DFT results

Bi1 I6 In1 Rb2 (space group R3) | MACE-MPA-0 (machine-learned potential) | lowest optical phonon at the zone centre (negative if imaginary) 20.37 cm⁻¹
ordered HgSe0.75S0.25 (space group Cm) | r2SCAN+D3(BJ) | hole mass (harmonic mean over directions) 0.711 m_e | median energy of the optical transitions 4.362 eV | energy relative to the Pm order 0.326 meV/atom
Ag2 Co1 Sc3 (space group Cmmm), biaxially strained by +1.2% in the (001) plane | DFT-LDA | volume 17.2 Å³/atom
mercury selenide (HgSe) (space group R3m) | B3LYP (remark: doubtful: the k-mesh, or the interpolation on it, may be too coarse) | theoretical smallest direct gap 0.367 eV [observed: HgSe (F-43m): band gap 0.0 eV (zero-gap material)]
Pt4 Se8 Te2 Zr1 (space group P3m1) | PET-OMat-S (machine-learned potential) (remark: doubtful: it includes the strain energy of another functional's geometry) | formation energy -0.52 eV/atom
Cr3 Fe1 S4 (space group I-42m) | DFT (PBEsol) (remark: doubtful) | density 3.959 g/cm³ | mean distance to the nearest neighbour 2.223 Å | lattice constant a 5.229 Å | lattice constant c 10.44 Å | mean distance from the Cr site to its 4 nearest neighbours 2.291 Å
Sr2BaPBi (space group P4/mmm) | PET-MAD-S 1.6 (machine-learned potential) | volume 40.6 Å³/atom
TaPtS4 (space group P2/m), at 0.5 GPa | r2SCAN meta-GGA | density of states within about 0.2 eV of the Fermi level 0.530 states/eV per atom
Cd5Hg2Se2Te5 (space group R3m) | SevenNet-l3i5+D3(BJ) (machine-learned potential) (remark: without LO-TO splitting) | highest zone-center phonon 183 cm-1
SrCoGaO6 (space group P-31m) | r2SCAN meta-GGA (remark: doubtful: the run may have ended in a false, metastable or unconverged electronic or spin state) | formation energy -1.37 eV/atom
ruthenium dioxide (RuO2) (space group P42/mnm) | SCAN | density of states within about 0.2 eV of the Fermi level 0.494 states/eV per atom
scandium tantalate (ScTaO4) (space group Cmmm) | rSCAN (remark: doubtful) | electron effective mass 0.86 m_e
Fe3 Ni12 Pt1 (space group P4/mmm) | DFT (PBEsol) | bulk modulus 229 GPa
Pd2Cu13 (space group P-1), +3% biaxial strain in the (001) plane | r2SCAN meta-GGA | longest distance from Cu to its first shell of neighbours 2.841 Å | strain normal to the (001) plane -3.863 %
VTi2SiC4 (space group P3m1) | r2SCAN meta-GGA | volume 12.0 Å³/atom
B27-titanium monoboride, +2.4% biaxial strain in (010), no Poisson relaxation | r2SCAN meta-GGA | theoretical band gap 0.00 eV [observed: unstrained TiB (Pnma): band gap 0 eV (a metal, no gap)]
Fe1 Nb2 Ta3 (space group Cmmm), FM state | HISS | density of states within about 0.4 eV of the Fermi level 0.771 states/eV per atom | spin polarisation near the Fermi level 12.97 % | largest spin moment on one atom 2.928 μB
Cd1 Mo3 (space group Pm-3n) | MS-B86bl | density of states within about 0.2 eV of the Fermi level 0.570 states/eV per atom
Ga2 O7 Si2 (space group C2/m) | rMGGAC | hole mass (harmonic mean over directions) 1.718 m_e
Cu1 Ge4 Se3 Te2 (space group I4mm) | r2SCAN meta-GGA | density of states within about 0.2 eV of the Fermi level 0.386 states/eV per atom
fcc argon | r2SCAN+D3(BJ) | volume 37.1 Å³/atom
Al2 As4 In5 N3 (space group R3m) | PET-OMAD-S (machine-learned potential) (remark: without LO-TO splitting) | highest zone-center phonon 530 cm-1
In2Al3As4Sb (space group Imm2) | DFT (PBEsol) | bulk modulus 61 GPa
Al6 As3 In2 Sb5 (space group P3m1) | r2SCAN+rVV10 | onset of strong absorption (10 per μm) 2.466 eV | reflectance at 589 nm 34.26 % | refractive index at 589 nm 3.810 | extinction coefficient at 589 nm 0.212 | refractive index at 193 nm 1.066 | extinction coefficient at 193 nm 2.397
Al2 B1 In1 P4 (space group Imm2) | DFT (PBEsol) | volume 19.2 Å³/atom
molybdenum mononitride (MoN) (space group P63/mmc) | SevenNet-0 (machine-learned potential) | volume 10.2 Å³/atom [observed: MoN (P63mc): volume 10.01 Å³/atom (diffraction)]
Al1 Fe2 O6 Sc1 (space group P4/mmm) | HSEsol | magnetic moment 0.80 μB/atom
Lu1 O6 Sb1 Zr1 (space group P312) | HSE06 hybrid DFT | theoretical band gap 4.80 eV
1T-palladium diselenide | HSE12 | density of states within about 0.2 eV of the Fermi level 0.275 states/eV per atom | mean Fermi velocity 5.743 10⁵ m/s
Hg1 S2 Te1 Zn2 (space group Cm) | PET-MAD-S 1.6 (machine-learned potential) | volume 24.3 Å³/atom
Cd2HgS3 (space group I4/mmm) | HSE06 hybrid DFT | density of states within about 0.2 eV of the Fermi level 0.054 states/eV per atom
Al1 As5 B1 Ga3 (space group R3m) | r2SCAN+SOC | formation energy -0.29 eV/atom